Computed values

Within DFT-LDA, C10H10Br2CdN6O2 in #2 (remark: doubtful) is found to have a hole mass (harmonic mean over directions) of 1.183 m_e.
Co2ZnSn4 in #166 was studied in LAK, where its density of states within about 0.2 eV of the Fermi level equals 0.447 states/eV per atom.
PtBi in P63/mmc (on the lattice of PtSb) was studied in r2SCAN meta-GGA, where its mean distance to the nearest neighbour equals 2.770 Å and its mean distance from the Bi site to its 6 nearest neighbours equals 2.781 Å.
Experiment gives CuCrO2 (R-3m) an ordered moment of 2.8 μB (for Cr, give or take 0.2, the largest moment of an elliptical helix, at 5 K, by neutron diffraction, on a single crystal). Within AM05, 2H-copper(I) chromite (magnetic moments in a 90° spiral) is found to have a largest spin moment on one atom of 2.795 μB and an energy relative to the parallel start of -1.552 meV per Cr atom.
Fr3HF2 in #164 was studied in PET-MAD-S 1.6+D3(BJ) (machine-learned potential), where its shear modulus (Hill average) equals 10.42 GPa, its Young's modulus (Hill average) equals 27.01 GPa, its elastic constant C11 equals 35.16 GPa, its elastic constant C12 equals 14.64 GPa, its elastic constant C13 equals 15.99 GPa and its elastic constant C33 equals 34.76 GPa.
BeSnPBi in #9 was studied in GGA-PBEsol, where its lowest optical phonon at the zone centre (negative if imaginary) equals 51.12 cm⁻¹.
Experimentally, HfO2 (phase not stated) has a smallest direct gap of 5.9 eV. cotunnite hafnium(IV) oxide was studied in GLLB-SC, where its calculated smallest direct gap equals 6.018 eV.
Within r2SCAN meta-GGA, TaRu in #123 (+0.75% [001] uniaxial strain) is found to have a mean transverse strain of -0.268 %.
ZrV2WN2 in #11 was studied in HSE12s (remark: doubtful: it includes the strain energy of another functional's geometry), where its energy relative to the P4mm order equals -102.6 meV/atom.
HfPd2Se6 in C2/m (+2% biaxial strain in the (010) plane, other dimensions held) was studied in r2SCAN meta-GGA, where its calculated band gap equals 0.22 eV.
Ta5WMn4 in #123 (at p = 6 GPa) was studied in r2SCAN meta-GGA, where its volume equals 14.4 Å³/atom.
Within MS-B86bl, Ga4N2AsSb in #115 is found to have a calculated band gap of 0.00 eV.
Within r2SCAN+rVV10, As4Se2S3 in C2/c (-3.6% uniaxial strain along [100], other dimensions held) (remark: doubtful) is found to have an extinction coefficient at 589 nm of 0.959.
Sn3Ge3Si2 in R3m was studied in PET-OMat-S (machine-learned potential), where its lowest optical phonon at the zone centre (negative if imaginary) equals 28.45 cm⁻¹.
Ga3B3As4P2 in #156 was studied in r2SCAN meta-GGA, where its density equals 4.818 g/cm³, its mean distance to the nearest neighbour equals 2.137 Å, its lattice constant a equals 3.641 Å, its lattice constant c equals 18.11 Å and its mean distance from the P site to its 4 nearest neighbours equals 2.166 Å.
Cu2AuIn in #123 was studied in r2SCAN meta-GGA, where its density of states within about 0.2 eV of the Fermi level equals 0.271 states/eV per atom, its mean Fermi velocity equals 11.87 10⁵ m/s, its shear modulus (Hill average) equals 36.90 GPa, its Young's modulus (Hill average) equals 101.2 GPa, its elastic constant C11 equals 174.3 GPa and its elastic constant C12 equals 107.1 GPa.
When unstrained Ti3AlC2 (MAX phase, P63/mmc) is measured, the band gap is 0 eV (a metal, no gap). Within HSE06 hybrid DFT, alpha-titanium aluminium carbide 312 (sheared by +3% between the [1-100] and [0001] axes) is found to have a calculated band gap of 0.00 eV.
Within AM05, TiPt7 in #187 is found to have a density of states within about 0.2 eV of the Fermi level of 1.218 states/eV per atom.
Within optPBE-vdW, KAlSe2 in I4/mcm is found to have a shear modulus (Hill average) of 17.19 GPa, a Young's modulus (Hill average) of 42.34 GPa, an elastic constant C11 of 43.48 GPa, an elastic constant C12 of 14.91 GPa and an elastic constant C13 of 10.01 GPa.
ordered HfS1.25Te0.75 in #156 was studied in rev-vdW-DF2, where its density of states within about 0.4 eV of the Fermi level equals 0.280 states/eV per atom.
BaZnCu2P2 in #164 was studied in GGA-PBEsol, where its volume equals 17.4 Å³/atom.
Within r2SCAN meta-GGA, CuCo in #51 is found to have a net moment of 0.94 μB/atom.
Mo2VReS8 in #44 was studied in r2SCAN+D3(BJ), where its calculated band gap equals 0.63 eV.
Within r2SCAN meta-GGA, Nb8Sn3AuC4 in #44 is found to have a lattice constant a of 3.223 Å, a lattice constant b of 27.94 Å, a lattice constant c of 5.568 Å, a density of 8.907 g/cm³, a mean distance to the nearest neighbour of 2.379 Å and a shortest distance from C to its first shell of neighbours of 2.171 Å.
Within HSE06 hybrid DFT, molybdenum monoarsenide in #194 is found to have a density of states within about 0.4 eV of the Fermi level of 0.350 states/eV per atom, a shear modulus (Hill average) of 137.0 GPa, a Young's modulus (Hill average) of 337.2 GPa, a Poisson's ratio (Hill average) of 0.231, a longitudinal speed of sound in a polycrystal of 6.597 km/s and a transverse speed of sound in a polycrystal of 3.904 km/s.
Within PET-OMat-S (machine-learned potential), MoFe2AuN in #123 is found to have a volume of 12.7 Å³/atom.
Ni3CuAl6 in #156 (sheared by +0.75% between the [1-100] and [0001] axes) was studied in SOGGA, where its density of states within about 0.2 eV of the Fermi level equals 0.236 states/eV per atom, its energy relative to the unstrained cell equals 0.223 meV/atom and its shear stress equals 0.694 GPa.
Mg2ZrCu in #123 was studied in HSE12s (remark: doubtful: it includes the strain energy of another functional's geometry), where its energy relative to the I4/mmm structure equals 62.30 meV/atom.
Within r2SCAN meta-GGA, UPb2 in #65 is found to have a net moment of 0.98 μB/atom.
Within r2SCAN meta-GGA, Mn2Fe2PtNi3 in I4mm (remark: doubtful: it relaxed to a cell whose proportions differ from the given one's by over 8%) is found to have a bulk modulus of 168 GPa.
Mg3PbZn2S6 in P1 was studied in r2SCAN meta-GGA, where its hole mass (harmonic mean over directions) equals 0.917 m_e.
Within r2SCAN+D3(BJ), CuN2 in #166 (in the unit cell of CuO2) is found to have a mean distance to the nearest neighbour of 1.900 Å and a mean distance from the N site to its 3 nearest neighbours of 1.900 Å.